Computed values

| Compound | Space group | Case | Method | Volume [Å³ per atom] | experiment |
|---|---|---|---|---|---|
| trigonal CsScSe2 | P-3m1 | - | GGA-PBEsol | 28 | - |
| fluorite-type nickel disilicide | - | - | GGA-PBEsol | 13 | volume 13.17 Å³/atom (diffraction) |
| TiCoGe | P-62m | +2.4% biaxial strain in the (0001) plane | PET-OMat-S (machine-learned potential) | 14 | - |
| tetragonal In2Ga3AlP6 | P-4m2 | - | GGA-PBEsol | 22 | - |
| Sc3InN4 | P4/mmm | +1% uniaxial strain along [001] | r²SCAN | 12 | - |
| rhombohedral zirconium(IV) selenide | R-3m | - | DFT-LDA | 25 | - |
| cubic Y6InBiO2 | Fm-3m | - | GGA-PBEsol | 21 | - |
| monoclinic Sr2Sb2O2S3 | C2/m | (001) in-plane biaxial strain of +2.4% | MACE-MPA-0 (machine-learned potential) | 23 | - |
| rhombohedral ordered Na0.5K0.5F | R-3m | - | HSE | 16 | - |
| monoclinic PdAuZn | Cm | (001) in-plane biaxial strain of -1.5% | r²SCAN | 15 | - |
| CdInPS | R3m | - | r²SCAN | 26 | - |
| tetragonal V2Cr3 | I4/mmm | (110) in-plane biaxial strain of +0.5% | MS0 | 12 | - |
| cubic MgTlCl3 | Pm-3m | - | r²SCAN | 24 | - |
| monoclinic Al2GaB2P5 | Cm | +3% [010] uniaxial strain | HSE | 17 | - |
| tetragonal Hf3Si2 | P4/mbm | (001) in-plane biaxial strain of -1% | HSE | 18 | - |
| rhombohedral lithium indate | R-3m | - | CAM-B3LYP | 11 | - |